Simulation summary

## C22H14N8O14 in P-1
HSE06 results
calculated minimum direct band gap: 2.89 eV
calculated E_g (with SOC): 2.82 eV

## SrLaAgTe3 in Cmcm
HSE06 results
calculated minimum direct band gap: 1.84 eV
calculated E_g (with SOC): 1.34 eV
calculated direct band gap with SOC: 1.65 eV

## Cs3Mg2GeBr9 in P-3m1
r2SCAN+rVV10 results
calculated minimum direct band gap: 3.29 eV

## alpha-PbO2-type germanium dioxide in Pbcn
HSE06 results
calculated minimum direct band gap: 3.98 eV
calculated E_g (with SOC): 3.98 eV
observed: GeO2 (rutile, P42/mnm): band gap = 4.68 eV, band gap = 4.68 eV (10 K, optical absorption)

## RaSn(BO3)2 in R-3
HSE06 results
calculated minimum direct band gap: 5.66 eV
calculated E_g (with SOC): 5.48 eV
calculated direct band gap with SOC: 5.64 eV

## C6H8N2O2 in P-1
r2SCAN+rVV10 results
calculated minimum direct band gap: 3.79 eV

## C12H8F2N2 in P21/c
HSE06 results
calculated minimum direct band gap: 3.14 eV
calculated E_g (with SOC): 3.10 eV

## PaTi2O6 in P-31m
HSE06 results
calculated minimum direct band gap: 1.41 eV
calculated E_g (with SOC): 1.29 eV

## CoGe (cobalt monogermanide) in Pnma
GW (G0W0 from HSE06) results
calculated minimum direct band gap: 1.15 eV
calculated E_g (with SOC): 1.02 eV
Z(VBM): 0.73
Z factor at the conduction band edge: 0.74
observed: CoGe (P213): band gap = 0 eV (metallic, no gap)

## Li2SeBr6 in P-31m
HSE06 results
calculated minimum direct band gap: 3.00 eV
calculated E_g (with SOC): 2.78 eV
calculated direct band gap with SOC: 2.78 eV

## CuCd2GaTe4 in I-42m
HSE06 results
calculated minimum direct band gap: 1.34 eV
calculated E_g (with SOC): 1.06 eV
calculated direct band gap with SOC: 1.06 eV

## Sr3Si2P4 in C2/c
HSE06 results
calculated minimum direct band gap: 1.78 eV
calculated E_g (with SOC): 1.56 eV